{"formula": "ordered Si0.75Ge0.25O2", "sg": "P3m1, #156", "xc": "DFT-LDA", "average volume per atom [Å^3/atom]": 17.9}
{"formula": "In4BAs2Sb3", "sg": "Cm, #8", "case": "lead atom occupying an indium lattice site (next to 4 Sb), 1/12 substitution", "xc": "DFT (PBEsol)", "DOS within ~0.4 eV of EF [states/eV per atom]": 0.167}
{"formula": "TiBaO3", "sg": "Cmm2, #35", "case": "hydrogen atom occupying an oxygen lattice site (6-fold site), (110)-oriented, in-plane biaxial strain of +2.4%, 1 of 18 sites doped", "xc": "DFT (PBE)", "remark": "doubtful", "net spin magnetisation per cell [μ_B]": 0.187, "maximum site-projected spin moment [μ_B]": 0.024}
{"formula": "Ni2SrAs2", "sg": "Fmmm, #69", "xc": "PBE+D2", "DOS within ~0.4 eV of EF [states/eV per atom]": 0.653}
{"formula": "orthorhombic NiGe", "sg": "Pnma", "case": "(100) surface, 8.1 Å film", "xc": "DFT (PBE)", "work function [eV]": 4.61}
{"formula": "ordered Si0.5Ge0.5C", "sg": "P4/mmm, #123", "xc": "DFT (PBE)", "unit-cell edge length a [Å]": 2.996, "c lattice constant [Å]": 4.233, "crystallographic density Dx [g/cm³]": 5.450, "average nearest-neighbour interatomic distance [Å]": 2.117, "shortest nearest-neighbor distance [Å]": 2.117}
{"formula": "CdHg2Te3", "case": "(010) film, about 14 Å thick ({110} on the underlying cubic axes), with S for the outermost Te", "xc": "hybrid DFT (HSE06)", "EA [eV]": 4.88}
{"formula": "tetragonal Cu2S", "case": "phosphorus atom occupying a sulfur lattice site, 12.5% P substitution", "experiment": "Cu2S (P21/c): band gap 1.2 eV (p-type)", "xc": "DFT (PBEsol)", "calculated width of the largest electronic gap close to EF [eV]": 0.539, "calculated HOMO-LUMO gap [eV]": 0.000}
{"formula": "InAl4P3As2", "sg": "Imm2", "xc": "DFT (r2SCAN)", "calculated width of the largest electronic gap close to EF [eV]": 1.634, "calculated HOMO-LUMO gap [eV]": 1.634}
{"formula": "Al3NAs2", "sg": "I-4m2, #119", "xc": "revTPSS", "remark": "doubtful: it includes the strain energy of another functional's geometry", "E_form [eV/atom]": -0.49}
{"formula": "InAg", "case": "(100)-oriented slab, thickness ≈ 7 Å, indices referred to the ordered cell", "xc": "DFT (PBE)", "unit-cell edge length a [Å]": 3.588, "unit-cell parameter b [Å]": 4.964, "average nearest-neighbour interatomic distance [Å]": 2.960, "distance between the outermost atomic planes [Å]": 5.339}
{"formula": "BiIn (100)", "sg": "P4/nmm, #129", "case": "film thickness 12.4 Å", "xc": "AM05", "DOS within ~0.2 eV of EF [states/eV per atom]": 0.565}
{"formula": "LiBGeO4 (100)", "sg": "I-4, #82", "case": "film thickness 11.4 Å", "xc": "SevenNet-l3i5 (machine-learned potential)", "surface formation energy [J m⁻²]": 1.37}
{"formula": "ZrHfGe2O8", "sg": "I-4, #82", "xc": "DFT (PBEsol)", "E_form [eV/atom]": -2.66}
{"formula": "CuBiSeO (100)", "sg": "P4/nmm, #129", "case": "film thickness 3.9 Å", "xc": "DFT (r2SCAN)", "calculated minimum direct band gap [eV]": 0.714}
{"formula": "B20 NiSi", "sg": "P2_13, #198", "xc": "DFT (PBE)", "DOS within ~0.4 eV of EF [states/eV per atom]": 0.381}
{"formula": "Sc4YN5", "sg": "C2/m, #12", "xc": "PET-OMat-S (machine-learned potential)", "modulus of rigidity (Hill average) [GPa]": 139.1, "VRH Young's modulus [GPa]": 332.5}
{"formula": "ordered TiSi0.5Ge0.5", "case": "(100)-oriented slab, slab thickness of about 7 Å, indexed in the ordered cell, Ti atoms nearest the surface replaced with V", "xc": "DFT (PBEsol)", "average nearest-neighbour interatomic distance [Å]": 2.462, "distance between the outermost atomic planes [Å]": 5.859, "separation between a replacement atom and the closest atom in the rest of the thin film [Å]": 2.414}
{"formula": "alpha-quartz BeF2", "sg": "P3121", "case": "(0001) surface, 10.4 Å film", "xc": "DFT (PBE)", "ionisation energy [eV]": 8.91}
{"formula": "MgTe", "case": "(110)-oriented slab, ~12 Å thick, outermost Te replaced by Se", "xc": "DFT (r2SCAN)", "ionisation energy [eV]": 4.69}
{"formula": "FeCuI4", "sg": "P2/m, #10", "case": "free-standing 2D crystal, 1-layer slab", "xc": "rev-vdW-DF2", "average nearest-neighbour interatomic distance [Å]": 2.729, "distance between the outermost atomic planes [Å]": 3.352, "unit-cell edge length a [Å]": 3.860, "unit-cell parameter b [Å]": 7.122}
{"formula": "Hg2PbSeTe2", "sg": "Cm, #8", "xc": "DFT (PBEsol)", "average volume per atom [Å^3/atom]": 32.5}
{"formula": "NaC", "sg": "I41/acd", "case": "(110) surface, 9.5 Å film", "xc": "DFT (PBEsol)", "ionisation energy [eV]": 4.90}
{"formula": "ordered Hf0.5Ti0.5N (110)", "sg": "P4/mmm, #123", "case": "film thickness 8.8 Å", "xc": "RPBE", "DOS within ~0.2 eV of EF [states/eV per atom]": 0.508}
{"formula": "AgCaP", "sg": "P-62m, #189", "case": "neutral phosphorus vacancy (next to 6 Ag and 3 Ca), 27-atom cell, μi = μi(pure element)", "xc": "BLYP", "remark": "doubtful: it includes the strain energy of another functional's geometry", "formation energy E_f [eV]": 1.49}
{"formula": "Pt3Mg2O8", "sg": "R-3m, #166", "xc": "SevenNet-l3i5 (machine-learned potential)", "C44 [GPa]": 9.31, "VRH Poisson's ratio": 0.378, "speed of sound (longitudinal, polycrystalline) [km/s]": 4.460, "aggregate shear-wave velocity VS [km/s]": 1.978, "Debye temperature from elastic constants [K]": 289.1}
{"formula": "Heusler Ni2MnSn", "sg": "Fm-3m", "experiment": "formation enthalpy -118.8 kJ/mol, or -0.3078 eV/atom (298 K, direct reaction calorimetry)", "xc": "RPBE", "remark": "doubtful: it includes the strain energy of another functional's geometry", "E_form [eV/atom]": -0.14}
{"formula": "ordered NbS0.5Se1.5", "sg": "P3m1, #156", "case": "neutral selenium vacancy (site 3 of 3), cell size N_atoms = 24", "xc": "PBE+D3(BJ)", "average outward displacement of the defect's nearest neighbors [Å]": 0.157, "greatest distance moved by any host atom [Å]": 0.438}
{"formula": "InGaSe2", "sg": "P-6m2", "case": "Cd substituting for Ga, 1 in 8", "xc": "PBE+D3", "calculated HOMO-LUMO gap [eV]": 0.000}
{"formula": "ZnCd3Se2Te2", "sg": "Cmm2, #35", "xc": "PET-MAD-S 1.6 (machine-learned potential)", "average volume per atom [Å^3/atom]": 30.2}
{"formula": "Co2LiO4", "sg": "P2/m, #10", "case": "iron atom occupying a cobalt lattice site (site 2 of 2), 12.5% Fe substitution", "xc": "DFT (PBE)", "DOS within ~0.4 eV of EF [states/eV per atom]": 0.537, "spin polarisation in the vicinity of the Fermi level [%]": -62.09, "net spin magnetisation per cell [μ_B]": 4.997, "maximum site-projected spin moment [μ_B]": 1.830}
{"formula": "ordered Sn0.5Ge0.5O2 (001)", "sg": "P-42_1m, #113", "case": "film thickness 6.1 Å", "xc": "DFT (PBE)", "EA [eV]": 6.44}